Simulation summary

When tetragonal Ti4AuIn3 (P4/mmm) is calculated with hybrid DFT (HSE06) (remark: doubtful: it includes the strain energy of another functional's geometry), the energy of formation is -0.24 eV/atom. We ran MACE-MPA-0 (machine-learned potential) on tetragonal SrPtPb6 (P4/mmm) and found that its energy of formation is -0.18 eV/atom. When monoclinic AlBiSe (P2_1/m) is calculated with r2SCAN+D3(BJ), the energy of formation is -0.50 eV/atom. When trigonal TaMo2CN2 (P3m1) is calculated with DFT-PBEsol, the energy of formation is -0.66 eV/atom. When rock-salt HfN (Fm-3m) is calculated with MS2, the energy of formation is -1.85 eV/atom. Experiment gives HfN (Fm-3m) a formation enthalpy of -88.2 kcal/mol, or -1.91 eV/atom (B1, 298 K). We ran DFT (LDA) on trigonal Ag2InGaSe4 (P-3m1) (remark: doubtful: it includes the strain energy of another functional's geometry) and found that its energy of formation is -0.20 eV/atom. When Ni3AuCu2In2 (Amm2) is calculated with MACE-MPA-0 (machine-learned potential), the energy of formation is -0.03 eV/atom. When monoclinic chromium sulfide bromide (CrSBr) (C2/m) is calculated with r2SCAN+rVV10, the energy of formation is -1.18 eV/atom. When orthorhombic LaMnAl (Imma) is calculated with DFT-PBEsol, the energy of formation is -0.11 eV/atom. We ran DFT-PBEsol on hexagonal mercury selenide (HgSe) (P6_3/mmc) and found that its energy of formation is -0.10 eV/atom. Experimentally, HgSe (α, F-43m) has a formation enthalpy of -57 kJ/mol (298.15 K, third-law evaluation, uncertainty 20, torsion-effusion vapour pressure). When orthorhombic Mg2Zn2S3Se (Cmm2) is calculated with MACE-MPA-0 (machine-learned potential), the energy of formation is -1.06 eV/atom. We ran hybrid DFT (HSE06) on LaSb (P63/mmc) (remark: doubtful: it includes the strain energy of another functional's geometry) and found that its energy of formation is -1.26 eV/atom. When LaSb (Fm-3m) is measured, the formation enthalpy is -261.1 kJ/mol, or -1.353 eV/atom (300 K, direct-reaction isoperibol calorimetry). When tetragonal Sr2ZrRuO6 (I4/m) is calculated with DFT-PBEsol, the energy of formation is -2.64 eV/atom. We ran WC on cubic Hf3Pt (Pm-3n) and found that its energy of formation is -0.54 eV/atom. When orthorhombic TaCu2 (Cmcm) is calculated with DFT (r2SCAN), the energy of formation is 0.14 eV/atom. When orthorhombic Sn4CSi3 (Amm2) is calculated with MACE-MPA-0 (machine-learned potential), the energy of formation is 0.36 eV/atom.